First-principles data

Ag2ZnSiO4 [Pc] by HSE06 → phonon thermal conductivity along a at 300 K from the BTE with HSE06 force constants 1.05 W/mK, b-axis lattice thermal conductivity at 300 K (HSE06, phonon BTE) 0.88 W/mK, κ_L,c (300 K, BTE, HSE06) 1.04 W/mK, Λ_50 at 300 K (phonon BTE, HSE06) 13.4 nm, direction-averaged LTC in the isotopically pure limit at 300 K (phonon BTE at the HSE06 level) 0.98 W/mK, four-phonon scattering rate normalized to the total rate for heat-carrying phonons at 300 K (BTE at the HSE06 level) 31.6 %
defect chalcopyrite ZnGa2Te4 by HSE06 → phonon thermal conductivity along a at 300 K from the BTE with HSE06 force constants 4.89 W/mK, b-axis lattice thermal conductivity at 300 K (HSE06, phonon BTE) 4.89 W/mK, κ_L,c (300 K, BTE, HSE06) 6.01 W/mK, Λ_50 at 300 K (phonon BTE, HSE06) 95.0 nm, direction-averaged LTC in the isotopically pure limit at 300 K (phonon BTE at the HSE06 level) 5.38 W/mK, four-phonon scattering rate normalized to the total rate for heat-carrying phonons at 300 K (BTE at the HSE06 level) 8.8 %
Ta2O5 [Pmmn] by HSE06 → phonon thermal conductivity along a at 300 K from the BTE with HSE06 force constants 11.53 W/mK, b-axis lattice thermal conductivity at 300 K (HSE06, phonon BTE) 5.89 W/mK, κ_L,c (300 K, BTE, HSE06) 19.04 W/mK, Λ_50 at 300 K (phonon BTE, HSE06) 18.2 nm, direction-averaged LTC in the isotopically pure limit at 300 K (phonon BTE at the HSE06 level) 12.17 W/mK, four-phonon scattering rate normalized to the total rate for heat-carrying phonons at 300 K (BTE at the HSE06 level) 9.3 % [measured: Ta2O5 (phase not stated): thermal conductivity 0.2 W/(m K) (thin film coating, photothermal displacement), thermal conductivity 0.12 W/(m K) (cross-plane, 0.5-2.0 um sputtered film on silicon)]
Ca6TiO8 [Fm-3m] by HSE06 → phonon thermal conductivity along a at 300 K from the BTE with HSE06 force constants 7.55 W/mK, b-axis lattice thermal conductivity at 300 K (HSE06, phonon BTE) 7.55 W/mK, κ_L,c (300 K, BTE, HSE06) 7.55 W/mK, Λ_50 at 300 K (phonon BTE, HSE06) 50.8 nm, direction-averaged LTC in the isotopically pure limit at 300 K (phonon BTE at the HSE06 level) 7.62 W/mK, four-phonon scattering rate normalized to the total rate for heat-carrying phonons at 300 K (BTE at the HSE06 level) 4.2 %
GaAl2P3 [Cc] by HSE06 → phonon thermal conductivity along a at 300 K from the BTE with HSE06 force constants 41.16 W/mK, b-axis lattice thermal conductivity at 300 K (HSE06, phonon BTE) 36.24 W/mK, κ_L,c (300 K, BTE, HSE06) 41.48 W/mK, Λ_50 at 300 K (phonon BTE, HSE06) 440.7 nm, direction-averaged LTC in the isotopically pure limit at 300 K (phonon BTE at the HSE06 level) 40.77 W/mK, four-phonon scattering rate normalized to the total rate for heat-carrying phonons at 300 K (BTE at the HSE06 level) 4.8 %
Ba2ZnSe3 [Pnma] by HSE06 → phonon thermal conductivity along a at 300 K from the BTE with HSE06 force constants 0.80 W/mK, b-axis lattice thermal conductivity at 300 K (HSE06, phonon BTE) 1.63 W/mK, κ_L,c (300 K, BTE, HSE06) 0.86 W/mK, Λ_50 at 300 K (phonon BTE, HSE06) 14.3 nm, direction-averaged LTC in the isotopically pure limit at 300 K (phonon BTE at the HSE06 level) 1.11 W/mK, four-phonon scattering rate normalized to the total rate for heat-carrying phonons at 300 K (BTE at the HSE06 level) 8.1 %
ordered Zr0.5Ti0.5F3 [Fm-3m] by HSE06 (remark: without scattering by spins) → phonon thermal conductivity along a at 300 K from the BTE with HSE06 force constants 3.83 W/mK, b-axis lattice thermal conductivity at 300 K (HSE06, phonon BTE) 3.53 W/mK, κ_L,c (300 K, BTE, HSE06) 3.62 W/mK, direction-averaged LTC in the isotopically pure limit at 300 K (phonon BTE at the HSE06 level) 3.68 W/mK, largest principal value of the lattice thermal conductivity tensor at 300 K (HSE06, phonon BTE) 3.88 W/mK
ordered CuAlSe1.5S0.5 [C2] by HSE06 → phonon thermal conductivity along a at 300 K from the BTE with HSE06 force constants 5.49 W/mK, b-axis lattice thermal conductivity at 300 K (HSE06, phonon BTE) 5.45 W/mK, κ_L,c (300 K, BTE, HSE06) 5.35 W/mK, Λ_50 at 300 K (phonon BTE, HSE06) 145.7 nm, direction-averaged LTC in the isotopically pure limit at 300 K (phonon BTE at the HSE06 level) 5.53 W/mK, four-phonon scattering rate normalized to the total rate for heat-carrying phonons at 300 K (BTE at the HSE06 level) 14.0 %
ZnInAsTe [R3m] by HSE06 → phonon thermal conductivity along a at 300 K from the BTE with HSE06 force constants 13.29 W/mK, b-axis lattice thermal conductivity at 300 K (HSE06, phonon BTE) 13.29 W/mK, κ_L,c (300 K, BTE, HSE06) 10.90 W/mK, Λ_50 at 300 K (phonon BTE, HSE06) 226.8 nm, direction-averaged LTC in the isotopically pure limit at 300 K (phonon BTE at the HSE06 level) 12.70 W/mK, four-phonon scattering rate normalized to the total rate for heat-carrying phonons at 300 K (BTE at the HSE06 level) 12.5 %
CuCo4InTe8 [F-43m] by HSE06 (remark: k-mesh untested) → phonon thermal conductivity along a at 300 K from the BTE with HSE06 force constants 6.62 W/mK, b-axis lattice thermal conductivity at 300 K (HSE06, phonon BTE) 6.62 W/mK, κ_L,c (300 K, BTE, HSE06) 6.62 W/mK, direction-averaged LTC in the isotopically pure limit at 300 K (phonon BTE at the HSE06 level) 6.71 W/mK, largest principal value of the lattice thermal conductivity tensor at 300 K (HSE06, phonon BTE) 6.62 W/mK
SrBi3Fe3TiO12 [R3] by HSE06 (remark: without scattering by spins) → phonon thermal conductivity along a at 300 K from the BTE with HSE06 force constants 1.98 W/mK, b-axis lattice thermal conductivity at 300 K (HSE06, phonon BTE) 1.98 W/mK, κ_L,c (300 K, BTE, HSE06) 2.11 W/mK, direction-averaged LTC in the isotopically pure limit at 300 K (phonon BTE at the HSE06 level) 2.03 W/mK, largest principal value of the lattice thermal conductivity tensor at 300 K (HSE06, phonon BTE) 2.11 W/mK
IrN2 [P21/c] by HSE06 → phonon thermal conductivity along a at 300 K from the BTE with HSE06 force constants 164.02 W/mK, b-axis lattice thermal conductivity at 300 K (HSE06, phonon BTE) 199.49 W/mK, κ_L,c (300 K, BTE, HSE06) 178.63 W/mK, Λ_50 at 300 K (phonon BTE, HSE06) 393.4 nm, direction-averaged LTC in the isotopically pure limit at 300 K (phonon BTE at the HSE06 level) 191.87 W/mK, four-phonon scattering rate normalized to the total rate for heat-carrying phonons at 300 K (BTE at the HSE06 level) 1.5 %
BaCrTeO6 [C2] by HSE06 (remark: without scattering by spins) → phonon thermal conductivity along a at 300 K from the BTE with HSE06 force constants 3.47 W/mK, b-axis lattice thermal conductivity at 300 K (HSE06, phonon BTE) 3.49 W/mK, κ_L,c (300 K, BTE, HSE06) 2.08 W/mK, direction-averaged LTC in the isotopically pure limit at 300 K (phonon BTE at the HSE06 level) 3.02 W/mK, largest principal value of the lattice thermal conductivity tensor at 300 K (HSE06, phonon BTE) 3.49 W/mK
CsNiAsO4 [R-3] by HSE06 (remark: without scattering by spins) → phonon thermal conductivity along a at 300 K from the BTE with HSE06 force constants 4.29 W/mK, b-axis lattice thermal conductivity at 300 K (HSE06, phonon BTE) 4.29 W/mK, κ_L,c (300 K, BTE, HSE06) 1.14 W/mK, direction-averaged LTC in the isotopically pure limit at 300 K (phonon BTE at the HSE06 level) 3.25 W/mK, largest principal value of the lattice thermal conductivity tensor at 300 K (HSE06, phonon BTE) 4.29 W/mK
CaSi2O5 [Pbam] by HSE06 → phonon thermal conductivity along a at 300 K from the BTE with HSE06 force constants 11.96 W/mK, b-axis lattice thermal conductivity at 300 K (HSE06, phonon BTE) 19.08 W/mK, κ_L,c (300 K, BTE, HSE06) 14.77 W/mK, Λ_50 at 300 K (phonon BTE, HSE06) 56.5 nm, direction-averaged LTC in the isotopically pure limit at 300 K (phonon BTE at the HSE06 level) 15.49 W/mK, four-phonon scattering rate normalized to the total rate for heat-carrying phonons at 300 K (BTE at the HSE06 level) 2.9 %
beta-Si3N4 [P63/m] by HSE06 → phonon thermal conductivity along a at 300 K from the BTE with HSE06 force constants 137.90 W/mK, b-axis lattice thermal conductivity at 300 K (HSE06, phonon BTE) 137.90 W/mK, κ_L,c (300 K, BTE, HSE06) 325.12 W/mK, Λ_50 at 300 K (phonon BTE, HSE06) 240.2 nm, direction-averaged LTC in the isotopically pure limit at 300 K (phonon BTE at the HSE06 level) 210.89 W/mK, four-phonon scattering rate normalized to the total rate for heat-carrying phonons at 300 K (BTE at the HSE06 level) 1.9 % [measured: thermal conductivity 69 W/(m K) (in the basal plane, 300 K), thermal conductivity 180 W/(m K) (along c, 300 K)]